{"formula": "Nb₄O₅", "sg": "P4₂/nmc", "xc": "optB88-vdW//rev-vdW-DF2", "remark": "not checked against measurements; open d shells are described poorly without a U", "energy of formation [eV per atom]": -2.41}
{"formula": "D022 Al3Ti", "sg": "I4/mmm", "xc": "r2SCAN+rVV10//rev-vdW-DF2", "energy of formation [eV per atom]": -0.44, "observed": "formation enthalpy -146.4 kJ/mol (DO22, 298 K)"}
{"formula": "P₃Ta₅", "sg": "Pnma", "xc": "RPBE//rev-vdW-DF2", "remark": "not checked against measurements", "energy of formation (from solid Ta and black phosphorus) [eV per atom]": -0.76}
{"formula": "P₃V₅", "sg": "P6₃/mcm", "xc": "optB88-vdW//rev-vdW-DF2", "remark": "not checked against measurements", "energy of formation (from solid V and black phosphorus) [eV per atom]": -0.74}
{"formula": "beta-platinum diiodide", "xc": "RPBE//rev-vdW-DF2", "remark": "not checked against measurements", "energy of formation (from solid Pt and I₂ gas) [eV per atom]": -0.15}
{"formula": "Ru₄Si₃", "sg": "Pnma", "xc": "RPBE//rev-vdW-DF2", "energy of formation [eV per atom]": -0.52}
{"formula": "SiZr₃", "sg": "P4₂/n", "xc": "rev-vdW-DF2", "energy of formation [eV per atom]": -0.57, "observed": "formation enthalpy -52 kcal/mol (single crystal, 298.15 K)"}
{"formula": "tantalum pentachloride", "sg": "C2/m", "xc": "r2SCAN+rVV10//rev-vdW-DF2", "remark": "not checked against measurements; has imaginary modes", "energy of formation [eV per atom]": -1.65, "observed": "formation enthalpy -859 kJ/mol (monoclinic, 298 K)"}
{"formula": "tantalum pentabromide", "sg": "Pnma", "xc": "r2SCAN+rVV10//rev-vdW-DF2", "remark": "not checked against measurements", "energy of formation (from solid Ta and Br₂ gas) [eV per atom]": -1.31}
{"formula": "platinum tribromide", "sg": "R3̄", "xc": "optB88-vdW//rev-vdW-DF2", "remark": "not checked against measurements", "energy of formation (from solid Pt and Br₂ gas) [eV per atom]": -0.54}
{"formula": "B₃Ni₄", "sg": "Pnma", "xc": "RPBE//rev-vdW-DF2", "remark": "not checked against measurements", "energy of formation [eV per atom]": -0.27, "observed": "formation enthalpy -179.1 kJ/mol (orthorhombic, 298 K)"}
{"formula": "high-pressure orthorhombic tungsten dioxide", "xc": "optB88-vdW//rev-vdW-DF2", "remark": "not checked against measurements", "energy of formation [eV per atom]": -2.18, "observed": "WO2 (P21/c): formation enthalpy -589.6 kJ/mol (298 K, Kubaschewski thermochemical tables)"}